{"compound": "YSc₄GaN₆", "space_group": "P2/m, No. 10", "system": "+1.5% uniaxial deformation along [100]", "method": "r2SCAN", "hole eff. mass (directional harmonic avg.) [m_0]": 0.395, "E(ε) − E(0) [meV atom⁻¹]": 2.411, "σ (uniaxial, tension positive) [GPa]": 4.673}
{"compound": "dolomite CaMgC₂O₆", "space_group": "R-3, No. 148", "system": "+1.6% uniaxial deformation along [11-20]", "method": "PBEsol", "remark": "doubtful: two programs disagree under PBEsol", "hole eff. mass (directional harmonic avg.) [m_0]": 3.968}
{"compound": "TaS₂ (tantalum disulfide)", "space_group": "R3m, No. 160", "system": "P = 6 GPa", "method": "BEEF-vdW", "volume [Å3/atom]": 18.2, "expt.": "TaS2 (Fmm2) at ambient pressure: volume = 35.06 Å³/atom (diffraction)"}
{"compound": "LuFeNSe", "space_group": "P4/mmm", "method": "PBEsol", "remark": "not the ground state", "elastic modulus C12 [GPa]": 125.3, "elastic modulus C13 [GPa]": 34.30, "elastic modulus C33 [GPa]": 169.9, "elastic modulus C44 [GPa]": 28.78, "largest single-site spin moment (m_max) [μB]": 2.752, "VRH Poisson's ratio": 0.281}
{"compound": "ordered Cs₀.₅K₀.₅GeSb", "space_group": "P3m1, No. 156", "system": "lattice parameters set to CsKGe₂As₂ values", "method": "SCAN0", "lowest photon energy hν with α ≥ 10 μm⁻¹ [eV]": 2.883, "reflectivity at 589 nm [%]": 28.84, "index of refraction at 589 nm": 3.320, "imaginary refractive index (589 nm)": 0.002, "index of refraction at 193 nm": 1.699, "imaginary refractive index (193 nm)": 2.542}
{"compound": "ordered In₀.₄Ga₀.₆As₀.₆Sb₀.₄", "space_group": "R3m, No. 160", "method": "PET-OMat-S+D3(BJ) (machine-learned potential)", "volume [Å3/atom]": 27.6}
{"compound": "CFN", "space_group": "Imm2, No. 44", "method": "r2SCAN+D3(BJ)", "a-axis length [Å]": 4.147, "lattice constant c [Å]": 5.347, "mass density [g/cm³]": 1.562, "mean NN distance [Å]": 1.187, "shortest center-to-vertex distance in the N coordination polyhedron [Å]": 1.156, "longest center-to-vertex distance in the N coordination polyhedron [Å]": 1.156}
{"compound": "Al₄Ni₃Ag", "space_group": "P-4m2, No. 115", "method": "MACE-MPA-0 (machine-learned potential)", "elastic modulus C44 [GPa]": 68.65, "VRH Poisson's ratio": 0.332}